Simulation summary

Formula & Symmetry & System & lab value & Functional & Calculated band-gap energy [eV] \\
\hline
Ca2ZnP2 & Cmc2_1, No. 36 & - & - & HSE & 1.69 \\
KO3 & I4/mcm, No. 140 & - & - & HSE & 3.36 \\
α-CaAlF5 & C2/c, No. 15 & - & - & r2SCAN+rVV10 & 8.15 \\
baddeleyite-type NbON & - & - & NbON (P21/c): band gap = 2.1 eV (film) & HSE & 2.74 \\
La2SnO5 & Pnma, No. 62 & - & - & HSE & 4.43 \\
LiCa2CuN2 & P4_2/mnm, No. 136 & - & - & r²SCAN & 1.29 \\
BaIn4Te7 & Pc, No. 7 & - & - & G0W0 with spin-orbit coupling & 1.93 \\
Gd2HgS4 & Fd-3m & - & - & HSE & 1.17 \\
CdSbP & C2, No. 5 & - & - & G0W0 with spin-orbit coupling & 0.67 \\
Cu2ZnSiSe2S2 & Pc, No. 7 & - & - & DD-r2SCANH with spin-orbit coupling & 2.70 \\
kesterite AgCuZnSnSe4 & - & - & AgCuZnSnSe4 (alloy, I-4): band gap = 1.12 eV (film) & HSE & 0.79 \\
Sr3InP3 & Pnma, No. 62 & - & - & r2SCAN+rVV10 & 1.08 \\
In2TiO5 & Pnma, No. 62 & - & - & DD-r2SCANH with spin-orbit coupling & 4.37 \\
Tl3AgTe2 & P2_1/c, No. 14 & - & - & r2SCAN+rVV10 & 0.75 \\
chalcopyrite CdGeP2 & I-42d, No. 122 & - & band gap = 1.72 eV (chalcopyrite, 300 K, direct, undoped) & HSE & 1.68 \\
cubic Na3SbSe4 & - & - & - & HSE & 1.93 \\
Mg5FeRh6 & P4/mmm, No. 123 & - & - & r²SCAN & 0.00 \\
Y9Sc2Ga3S21 & R3, No. 146 & - & - & HSE & 3.02 \\
CsAsCl4 & P21 & - & - & HSE & 3.71 \\
CsAlF4 & P-62m, No. 189 & - & - & DD-RSH-CAM with spin-orbit coupling & 13.45 \\
Cu2MgGeSe4 & I-42m, No. 121 & - & - & HSE & 1.25 \\
ZrSnSe4 & P-3m1, No. 164 & - & - & evGW0 & 1.28 \\
V2C & P-3m1, No. 164 & - & VC0.5 (alloy, orthorhombic, Pbcn): band gap = 0 eV (a metal, no gap) & r²SCAN & 0.00 \\
Tl2SnSb2S6 & P-3, No. 147 & - & - & r2SCAN+rVV10 & 1.27 \\
LaSb3O9 & Cmcm, No. 63 & - & - & HSE & 3.51 \\
Y2O2(O2) & P-3m1, No. 164 & - & - & HSE & 4.76 \\
BaPtTeO6 & P312, No. 149 & - & - & HSE & 3.96 \\
HgI7 & P-1, No. 2 & - & - & r2SCAN+rVV10 & 0.00 \\
BaCe(PO4)2 & C2/m & - & - & HSE & 3.32 \\
Sr6SnO8 & Fm-3m, No. 225 & start: r²SCAN & - & GW (G₀W₀@r2SCAN) & 4.62 \\
Zn3MoN4 & Pmn2_1, No. 31 & - & - & DD-r2SCANH with spin-orbit coupling & 3.46 \\
ZnGa10O16 & R3m, No. 160 & - & - & HSE & 3.99 \\